Simulation summary

Hg₃Zn₂MgSe₄Te₂ (space group Cm) by AM05 => formation enthalpy -0.5 eV/atom
defect chalcopyrite Al₂CdTe₄ by LAK => calculated energy gap 2.2 eV
Be₂Li₂PAs (space group P4mm) by HSE06 => formation enthalpy -0.6 eV/atom
L21 InPd₂Ti by PBEsol => wavenumber of the lowest-lying optical phonon at the Brillouin zone centre (negative if imaginary) 86.70 cm^-1
Al2PBi (space group I-42d), +1.5% uniaxial strain along [001] by DSH => calculated energy gap 1.6 eV
Cu₂Mg₃Sr (space group P6/mmm), using the SrMg₃Ag₂ cell parameters by PBEsol => density of electronic states g(E) within roughly 0.2 eV on either side of the Fermi level 0.525 states/eV per atom, orientationally averaged unscreened plasma frequency 5.715 eV, ωp (basal plane) 5.128 eV, bare c-axis plasma frequency ωp,c 6.737 eV, ⟨ρλ⟩ (orientational average) 12.20 10⁻¹⁶ Ω m², basal-plane ρλ 14.32 10⁻¹⁶ Ω m²
GaAlIn₂S₄ (space group Cm), (010) in-plane biaxial strain of +1%, no out-of-plane cell relaxation by DD-r2SCANH => calculated minimum vertical band gap 2.428 eV
NiCu3In2 (space group P-3m1), -1.2% biaxial strain in the (10-10) plane by HSE06 => calculated energy gap 0.0 eV
TcKRb₂O₄ (space group I-4) by r2SCAN0 => calculated minimum vertical band gap 3.550 eV
InZn₂LiSe₄ (space group I-42m) by r²SCAN => wavenumber of the lowest-lying optical phonon at the Brillouin zone centre (negative if imaginary) 68.16 cm^-1
NiCo₃ (space group Pm-3m), P = 6 GPa by r²SCAN (remark: doubtful) => Fermi-surface average of vF 3.743 10⁵ m/s
In₃Ge₂Bi₂ (space group C2/m) by PBEsol => Debye temperature from elastic constants 112.5 K
BaLa2SnO6 (space group R3) by HSEsol+SOC => cell volume per atom 16 A^3/atom
Rb (space group I4/mmm) by PBEsol => calculated energy gap 0.0 eV; vs measured: Rb (Im-3m): band gap = 0 eV (a metal, no gap)
SnAu₂BaTe₂Se₂ (space group C2) by MACE-MPA-0 (machine-learned potential) => bulk modulus B 18 GPa
GaInAg₂GeO₆ (space group C2) by B3LYP => Voigt–Reuss–Hill shear modulus 36.11 GPa, Hill-averaged Young's modulus 97.18 GPa, highest phonon frequency at q = 0 for the cell used in the calculation 642.0 cm^-1, energy relative to the composition-weighted average of Ag₂In₂GeO₆ and Ag₂Ga₂GeO₆ in their C2/m forms 15.04 meV atom⁻¹, Hill-averaged Poisson ratio 0.346, longitudinal wave speed cL in a polycrystal 5.025 km s⁻¹
MoPt (space group Pmma), -1.6% biaxial strain in the (010) plane by PBEsol (remark: without LO-TO splitting) => highest Γ-point phonon frequency 241 cm^-1
AlRbC₂O₆ (space group R-3) by PBEsol => static dielectric constant 6
Al₃B₂NAs₄ (space group R3m) by MACE-MPA-0 (machine-learned potential) => cell volume per atom 17 A^3/atom
Mg₃GeSe₄ (space group I-42m) by r²SCAN => calculated minimum vertical band gap 2.174 eV
Cu₂TeI₆ (space group R-3) by rVV10 => calculated minimum vertical band gap 0.862 eV
orthorhombic CaGeO₃ perovskite, uniaxial strain ∥ [001]: +1%, transverse dimensions constant by HSE06 => calculated minimum vertical band gap 3.837 eV
In4Sb3P (space group Cm), +1% uniaxial strain along [001] by r²SCAN => longest Sb–neighbour distance in the first coordination sphere 2.872 angstrom, strain averaged over the two transverse directions -0.270 %
FeTa₅ (space group Cmmm) by HSE06 => formation enthalpy 0.2 eV/atom
CuAgF₆ (space group P312) by PBEsol => net spin moment 0.0 μ_B/atom
HgZnRh₄Nb₂ (space group Cmmm) by PBEsol => cell volume per atom 15 A^3/atom
OsCsF₆ (space group R-3), under uniaxial strain of -1.5% in the [1-100] direction by r²SCAN => maximum spin magnetic moment on a single atom 1.674 μB, strain energy 0.356 meV atom⁻¹, longitudinal stress in uniaxial tension (+) or compression (−) -0.456 GPa
RhBaGe₃ (space group I4mm) by MACE-MPA-0 (machine-learned potential) => cell volume per atom 22 A^3/atom
Zr₂PtS₃Se₃ (space group P3m1) by GLLB-SC => CBM effective mass 0.62 m0
AlGaNbTi (space group Pmmm), biaxial ε∥ = +1%, (100) plane by HSE06 (remark: without LO-TO splitting) => highest Γ-point phonon frequency 326 cm^-1
NbVHf₂N₄ (space group P3m1) by OFR2 => density of electronic states g(E) within roughly 0.2 eV on either side of the Fermi level 0.356 states/eV per atom
Sn₂GeSi₉ (space group P3m1) by HSE06 (remark: without LO-TO splitting) => highest Γ-point phonon frequency 491 cm^-1